First-principles data

formula	space group	case	functional	result	experimental value
delta-TiN (110)	-	10.3 Å film	MACE-MPA-0 (machine-learned potential)	surface energy 2.6 J/m2	-
ordered W0.5Mo0.5N (110)	Pmm2, no. 25	9.1 Å film	LDA	density of states within about 0.2 eV of the Fermi level 0.665 states/eV per atom	-
Mg2SiGeO6	Cm	-	SevenNet-0 (machine-learned potential)	transverse speed of sound in a polycrystal 4.157 km/s; elastic Debye temperature 620.1 K	-
Al2AsBi (11-20)	P3m1, no. 156	4.2 Å film	PBE	electron affinity 3.4 eV	-
Sb2Te3	Immm, no. 71	-	SevenNet-l3i5 (machine-learned potential)	volume 32 Å³/atom	Sb2Te3 (R-3m): volume = 31.97 Å³/atom (302 K, diffraction)
ZrTi4N5	I4/m	-	PW91	density of states within about 0.2 eV of the Fermi level 0.430 states/eV per atom	-
Cd4Se3Te	Pmm2	-	LDA	volume 29 Å³/atom	-
Na3LiCu4O4	Imm2	-	r2SCAN	mean electron effective mass 0.82 m_e	-